Simulation summary

| crystal | symmetry | method | remark | computed band gap E<sub>g</sub> [eV] | experiment |
|---|---|---|---|---|---|
| Rb3RhH4 | I4/mmm | HSE06 | - | 1.9 | - |
| WRaO<sub>4</sub> | I4<sub>1</sub>/a | HSE06 | - | 6.4 | - |
| FrFeSn2O6 | P-1, triclinic | r2SCAN+U | - | 2.7 | - |
| SrCsCl<sub>3</sub> | Imma | HSE06 | - | 6.6 | - |
| Sm4O4Se3 | Amm2 | PBE | 4f levels left out | 1.3 | optical gap 1.9 eV (roughly, at an unstated temperature, by diffuse reflectance) |
| VTiO<sub>4</sub> | Cmmm | HSE06 | - | 2.0 | - |
| AlYCl<sub>6</sub> | P312 | HSE06 | - | 5.7 | - |
| SnCa<sub>2</sub>O<sub>4</sub> | Pbam | HSE06 | - | 4.5 | band gap 5.05 eV |
| Cs<sub>2</sub>SbBrCl<sub>4</sub> | I4mm | DD-RSH-CAM with spin-orbit coupling | - | 5.3 | - |
| Hf3Os2IrGe3 | Ima2 | r2SCAN | - | 0.0 | - |
| Mg3SeO6 | R3 | HSE06 | - | 4.6 | - |
| ScCuS<sub>2</sub> | P3m1 | r2SCAN+rVV10 | - | 1.1 | band gap 1.8 eV (optical absorption) |
| GaCdPt | P4/nmm | r2SCAN | - | 0.0 | - |
| TaLi<sub>7</sub>O<sub>6</sub> | R3 | HSE06 | - | 6.1 | - |
| GaZnCsAs<sub>2</sub> | I-4m2 | HSE06 | - | 0.1 | - |
| WTaLiO<sub>6</sub> | Cmm2 | r2SCAN | - | 2.9 | - |
| HfTlO<sub>2</sub>F | Pnma | HSE06 | - | 2.6 | - |
| KCN | R-3m | HSE06 | - | 6.5 | - |
| TiI2F2 | Immm, orthorhombic | HSE06 | - | 1.3 | - |
| AuCd<sub>2</sub>TlTe<sub>3</sub> | Cmcm | r2SCAN+rVV10 | - | 0.0 | - |
| Na4BaBi2 | R-3m | HSE06 | - | 0.6 | - |
| antifluorite Na<sub>2</sub>S | - | HSE06 | - | 3.5 | - |
| HgLi<sub>3</sub> | Fm-3m | PBE | - | 0.0 | - |
| SeI<sub>2</sub> | P4<sub>2</sub>/mnm | HSE06 | - | 1.5 | - |